DFT results

Within r2SCAN+rVV10, Ag12Zn12In11IrSe36 (space group P1) is found to have a formation enthalpy of -0.54 eV/atom.
monoclinic In31IrSe32Te16(110) surface (space group Cm) was studied in r2SCAN+rVV10, where its surface formation energy equals 0.49 J/m2.
monoclinic Ac4LaPt4 (space group C2/m) was studied in r²SCAN, where its bulk modulus B_0 equals 48 GPa.
Experimentally, CaF2 (Fm-3m) has a volume of 13.58 Å³/atom (diffraction). α-calcium fluoride was studied in r2SCAN+rVV10, where its volume equals 13.2 Å3/atom.
Within r²SCAN, monoclinic SnTe5 (space group C2) is found to have a magnetization M of 0.00 μ_B/atom.
Within r²SCAN, TaTe4 (space group P4/ncc) is found to have a bulk modulus B_0 of 39 GPa.
monoclinic In5Te6 (space group C2/m) was studied in r2SCAN+rVV10, where its magnetization M equals 0.00 μ_B/atom.
Within r²SCAN, Al2TeSe2 (space group I41md) is found to have a formation enthalpy of -0.88 eV/atom.
Zr2Ru (space group Fd-3m) was studied in r²SCAN, where its magnetization M equals 0.00 μ_B/atom.
Within r2SCAN+U, triclinic Cu7O48TiY24 (space group P1) is found to have a bulk modulus B_0 of 147 GPa.
Within r²SCAN, hexagonal GeLiZn (space group P-6m2) is found to have a computed VBM–CBM gap of 0.00 eV.
A helium interstitial defect (He_i) in trigonal CMoV (space group P3m1) was studied in r²SCAN, where its He–host binding energy for a single guest atom equals -3.96 eV, its relaxation volume Ω_rel of an interstitial helium atom equals 5.4 Å^3 and its change in the cell's net magnetic moment due to a single helium interstitial equals 0.00 μ_B.
hexagonal OSc3 (space group P6322) was studied in r²SCAN, where its elastic shear modulus equals 53 GPa and its modulus of elasticity in tension equals 133 GPa.
Within r²SCAN, orthorhombic BaMgO5Tb2 (space group Pnma) is found to have a D_calc of 7.40 g cm⁻³ and an E_compound − E_competing phases of 14 meV/atom.
Within the study of a defect (r2SCAN, against HSE06's band edges), Sb on Si's site in KSi2P3 (space group C2/c) is found to have a defect formation energy at mid-gap under the most favorable growth conditions of 1.17 eV.
Within RPBE, tetragonal NdPt2Zn9(110) surface (space group I41/amd) is found to have a RPBE-calculated adsorption energy E_ads for OH of -0.99 eV, a chlorine adsorption energy calculated with the RPBE functional of -1.74 eV and a DFT-RPBE adsorption energy of atomic chlorine minus that of OH of -0.758 eV.
Experimentally, Bi2Te3 (R-3m) has a density of 7.7 g/cm³ (rhombohedral, 293 K). Within r2SCAN+D4, rhombohedral bismuth telluride is found to have a D_calc of 7.51 g cm⁻³ and an E_compound − E_competing phases of -64 meV/atom.
Within r2SCAN+rVV10, CaGa2Te4 (space group I422) is found to have a magnetization M of 0.00 μ_B/atom.
monoclinic Rh2Th5(311) surface (space group C2/c) was studied in r²SCAN, where its workfunction equals 3.31 eV.
Within r2SCAN+rVV10, AuV2S4 (space group Cm) is found to have a maximum local magnetic moment of 0.77 μ_B, a spontaneous magnetization of 0.00 T, a magnitude of the spin polarization at the Fermi level of 0.00 % and a lowest energy among non-FM spin configurations, referenced to FM of -23 meV per magnetic atom.
Within r²SCAN, hexagonal AlCo5 (space group P-62m) is found to have a volume of 11.1 Å3/atom.
Within r²SCAN, trigonal BaMg2O3(01-12) surface (space group P-3m1) is found to have a surface formation energy of 0.17 J/m2.
Within r²SCAN, trigonal calcium perrhenate (space group P-3m1) is found to have a magnetization M of 0.00 μ_B/atom.
Within r²SCAN, orthorhombic Ga9Rh2Sc3(123) surface (space group Immm) is found to have a workfunction of 4.33 eV.
orthorhombic Fe6Sn6Tb(010) surface (space group Cmcm) was studied in RPBE, where its RPBE-calculated adsorption energy E_ads for COOH equals -1.63 eV, its RPBE-calculated adsorption energy E_ads for HCOO equals -2.53 eV and its E_ads(COOH) − E_ads(HCOO) (RPBE) equals 0.895 eV.
orthorhombic Fe2MgO9P2 (space group Pnma) was studied in r2SCAN+U, where its D_calc equals 3.57 g cm⁻³ and its E_compound − E_competing phases equals 41 meV/atom.
Aluminum dissolved at low concentration in trigonal Fe2Si3 (space group P-3m1) was studied in r²SCAN, where its dissolution energy of aluminum equals -0.36 eV, its ΔH_sol(Al) at saturation equals 0.26 eV and its volume change per Al solute atom equals 3.2 Å^3.
tetragonal Au2Ba5O8 (space group I4/mmm) was studied in HSE06, where its formation enthalpy equals -1.91 eV/atom.
tetragonal KNdTe4 (space group P4/nbm) was studied in r2SCAN+rVV10, where its bulk modulus B_0 equals 30 GPa.
rhombohedral C3NZr4 (space group R-3m) was studied in r²SCAN, where its D_calc equals 6.70 g cm⁻³, its E_compound − E_competing phases equals 7 meV/atom, its cohesion energy equals 7.58 eV/atom and its density of states at the Fermi energy equals 0.14 per eV per atom.
Within r²SCAN, InCrO3 (space group R3c) is found to have a D_calc of 6.50 g cm⁻³, an E_compound − E_competing phases of 50 meV/atom and a cohesion energy of 4.97 eV/atom.
Within r²SCAN, cubic CoGe53 (space group F-43m) is found to have a magnetization M of 0.02 μ_B/atom.